Calculated properties

According to HSE06, a neutral xenon interstitial in Y₂NiF₈ (#12) (33-site supercell) has a calculated largest eigenvalue gap in the neighborhood of the Fermi level of 5.066 eV, a calculated occupied-unoccupied gap of 5.066 eV, a M_tot per cell of 6 μ_B and a highest spin magnetic moment among all atomic sites of 1.792 μ_B.
According to HSE06, K₃CrO₈ (#121) has a calculated largest eigenvalue gap in the neighborhood of the Fermi level of 3.998 eV, a calculated occupied-unoccupied gap of 3.998 eV and a highest spin magnetic moment among all atomic sites of 1.226 μ_B.
At the DD-r²SCANH level, ZrSn₃S₅Se₃ (#156) shows a calculated largest eigenvalue gap in the neighborhood of the Fermi level of 1.792 eV and a calculated occupied-unoccupied gap of 1.792 eV.
According to r²SCAN-L, a lead-on-tin substitution in thoreaulite (Ta₂SnO₆) (1 out of 4) has a calculated largest eigenvalue gap in the neighborhood of the Fermi level of 2.517 eV and a calculated occupied-unoccupied gap of 2.517 eV.
In experiments on Bi2OS2 (P4/nmm), the band gap is 0.99 eV (tetragonal layered, CeOBiS2 type, powder, diffuse reflectance). At the LDA level, Bi₂OS₂ (#129) shows a calculated largest eigenvalue gap in the neighborhood of the Fermi level of 0.887 eV and a calculated occupied-unoccupied gap of 0.887 eV.
As measured, undoped MgGeO3 (Pbca) has an optical gap of 5.68 eV (polycrystal, 295 K, diffuse reflectance). According to HSE06, a molybdenum-on-magnesium substitution (site 2 of 2) in clinopyroxene magnesium metagermanate (#15) (25% Mo-doped) (remark: doubtful: the moment doesn't fit the electron count, so bands are partly filled on this k-mesh) has a calculated largest eigenvalue gap in the neighborhood of the Fermi level of 1.681 eV, a calculated occupied-unoccupied gap of 0.000 eV, a M_tot per cell of 3.167 μ_B and a highest spin magnetic moment among all atomic sites of 1.993 μ_B.
At the HSE06 level, neutral strontium on the barium site in BaSrTe₂ (#123) (32-site supercell) shows a calculated largest eigenvalue gap in the neighborhood of the Fermi level of 2.423 eV and a calculated occupied-unoccupied gap of 2.423 eV.
At the HSE06 level, Al8PAs5Sb2 (Cm) shows a calculated largest eigenvalue gap in the neighborhood of the Fermi level of 1.513 eV and a calculated occupied-unoccupied gap of 1.513 eV.
At the DSH level, Ge₃Si₃N₈ (#174) shows a calculated largest eigenvalue gap in the neighborhood of the Fermi level of 5.645 eV and a calculated occupied-unoccupied gap of 5.645 eV.
Measurements on Al0.5In0.5N (alloy, wurtzite, P63mc) find an optical gap of 2.56 eV (film, sputtered on sapphire, degenerate n-type 10^20-10^21 cm-3, Burstein-Moss shifted). At the PBEsol level, InAlN₂ (#25) shows a calculated largest eigenvalue gap in the neighborhood of the Fermi level of 0.695 eV and a calculated occupied-unoccupied gap of 0.695 eV.
At the HSE06 level, LiZn₂GaSe₄ (#121) shows a calculated largest eigenvalue gap in the neighborhood of the Fermi level of 2.758 eV and a calculated occupied-unoccupied gap of 2.758 eV.
According to PBEsol, ScInAl₂N₄ (#166) has a calculated largest eigenvalue gap in the neighborhood of the Fermi level of 1.313 eV and a calculated occupied-unoccupied gap of 1.313 eV.
In the lab, Al0.6Ga0.4N (alloy, wurtzite, P63mc) shows a band gap of 4.72 eV (film, 295 K, optical transmission). At the HSE06 level, a silicon-on-aluminum substitution (site 1 of 3) in Ga₂Al₃N₅ (#160) (1 out of 21) shows a calculated largest eigenvalue gap in the neighborhood of the Fermi level of 4.112 eV and a calculated occupied-unoccupied gap of 0.000 eV.
At the r²SCAN+SOC level, a magnesium-on-calcium substitution in triclinic CaGe₂O₅ (1 out of 4) shows a calculated largest eigenvalue gap in the neighborhood of the Fermi level of 3.418 eV and a calculated occupied-unoccupied gap of 3.418 eV.
When Cd0.5Zn0.5S0.5Se0.5 (wurtzite, P63mc) is measured, the band gap is 2.45 eV (film, 300 K, optical transmission). At the WC level, CdZnSSe (#156) shows a calculated largest eigenvalue gap in the neighborhood of the Fermi level of 0.572 eV and a calculated occupied-unoccupied gap of 0.572 eV.
At the HSE06 level, neutral magnesium on the lithium site in FrLiMgTe₂ (#119) (25-site supercell) shows a calculated largest eigenvalue gap in the neighborhood of the Fermi level of 3.063 eV and a calculated occupied-unoccupied gap of 0.000 eV.
In experiments on undoped As2Te3 (alpha, monoclinic, C2/m), the band gap is 0.46 eV. According to rVV10, a calcium-on-tellurium substitution (6-fold site) in beta-diarsenic tritelluride (1 out of 21) has a calculated largest eigenvalue gap in the neighborhood of the Fermi level of 0.394 eV and a calculated occupied-unoccupied gap of 0.394 eV.
As measured, undoped AgAlTe2 (chalcopyrite, I-42d) has a band gap of 2.2 eV. According to HSE06, As substituting for Te in AgAlTe2 (I-42d) (1 in 16) has a calculated largest eigenvalue gap in the neighborhood of the Fermi level of 1.516 eV, a calculated occupied-unoccupied gap of 0.461 eV, a M_tot per cell of 1 μ_B and a highest spin magnetic moment among all atomic sites of 0.302 μ_B.
Experimentally, undoped MgTiO3 (geikielite, R-3) has a band gap of 3.7 eV. According to HSE06, a phosphorus-on-magnesium substitution in LiNbO3-type magnesium titanium trioxide (#161) (1 out of 8) (remark: doubtful) has a calculated largest eigenvalue gap in the neighborhood of the Fermi level of 2.319 eV.
At the GW (G0W0@r²SCAN) level, a neutral Zn-on-Be antisite in BeZnSe2 (Pmc21) (32-atom cell) shows a calculated largest eigenvalue gap in the neighborhood of the Fermi level of 3.662 eV and a calculated occupied-unoccupied gap of 3.662 eV.
According to HSE06, a neutral tellurium vacancy defect (next to 6 Ge) in SnGe₃SeTe₃ (#160) (32-site supercell) has a calculated largest eigenvalue gap in the neighborhood of the Fermi level of 0.633 eV and a calculated occupied-unoccupied gap of 0.633 eV.
According to HSE06, a neutral native tellurium interstitial in K₂Cd₂STe₂ (#12) (28-site supercell) has a calculated largest eigenvalue gap in the neighborhood of the Fermi level of 1.854 eV and a calculated occupied-unoccupied gap of 1.854 eV.
In experiments on LaVO4 (P21/c), the optical gap is 3.4 eV (roughly, from a Tauc plot that assumes an indirect gap, at room temperature, by diffuse reflectance, on a polycrystal). According to r2SCAN, a sodium-on-vanadium substitution in tetragonal lanthanum orthovanadate (1 out of 6) (remark: doubtful: two programs disagree under PBEsol) has a calculated largest eigenvalue gap in the neighborhood of the Fermi level of 1.843 eV and a calculated occupied-unoccupied gap of 1.085 eV.
At the r²SCAN50 level, Cu2CdGeTe4 (I-42m) shows a calculated largest eigenvalue gap in the neighborhood of the Fermi level of 3.083 eV and a calculated occupied-unoccupied gap of 3.083 eV.
At the r2SCAN level, a bismuth-on-tin substitution in Ba₂CaSnSe₄ (#10) (1 out of 4) shows a calculated largest eigenvalue gap in the neighborhood of the Fermi level of 1.191 eV and a calculated occupied-unoccupied gap of 0.316 eV.
At the HSEsol level, CdZn₃Se₂Te₂ (#38) shows a calculated largest eigenvalue gap in the neighborhood of the Fermi level of 1.508 eV and a calculated occupied-unoccupied gap of 1.508 eV.
According to r²SCAN+rVV10, a neutral Cd-on-Mg antisite (site 1 of 3) in Mg3CdZn3O7 (Cm) (28-atom cell) has a calculated largest eigenvalue gap in the neighborhood of the Fermi level of 1.480 eV and a calculated occupied-unoccupied gap of 1.480 eV.
At the DD-r²SCANH level, GaAl4PAs4 (P1) shows a calculated largest eigenvalue gap in the neighborhood of the Fermi level of 2.311 eV and a calculated occupied-unoccupied gap of 2.311 eV.
At the HSE06 level, a mercury-on-gallium substitution (site 2 of 3) in Ga₃AlP₂Sb₂ (#25) (8.33% Hg-doped) shows a calculated largest eigenvalue gap in the neighborhood of the Fermi level of 0.459 eV and a calculated occupied-unoccupied gap of 0.000 eV.
As measured, undoped CaMoO4 (tetragonal scheelite, I41/a) has a band gap of 3.79 eV (powder, UV-vis diffuse reflectance). According to MS0, a hafnium-on-calcium substitution in scheelite-type calcium molybdenum oxide (#88) (1 out of 4) (remark: doubtful: the moment doesn't fit the electron count, so bands are partly filled on this k-mesh) has a calculated largest eigenvalue gap in the neighborhood of the Fermi level of 2.683 eV and a calculated occupied-unoccupied gap of 0.000 eV.
Experiment gives GaS (3-layer polytype, R-3m) a band gap of 2.55 eV (film, room-temperature photoluminescence). At the LDA level, a palladium-on-sulfur substitution in GaS (gallium monosulfide) (#166) (1 out of 14) shows a calculated largest eigenvalue gap in the neighborhood of the Fermi level of 1.169 eV and a calculated occupied-unoccupied gap of 1.169 eV.
At the HSE06 level, Sr₃AlO₄H (#140) shows a calculated largest eigenvalue gap in the neighborhood of the Fermi level of 6.044 eV and a calculated occupied-unoccupied gap of 6.044 eV.